orthorhombic CoNi₃Si₈ (Pmmm), +2.4% strain applied along the [001] axis
functional: GGA-PBEsol
longest distance from Ni to its first shell of neighbours: 2.359 Å
mean transverse strain: -0.716 %

trigonal MgGeZnO₃ (P3m1)
functional: HSE03
calculated band gap: 1.15 eV

rhombohedral BaGeSi (R3m)
functional: GGA-PBEsol
volume: 28.0 Å³ per atom

rhombohedral calcium cyanamide (R-3m)
functional: GGA-PBE
remark: without LO-TO splitting
highest zone-center phonon: 2050 cm⁻¹
observed: highest zone-centre phonon 2031 cm⁻¹ (powder, IR absorption)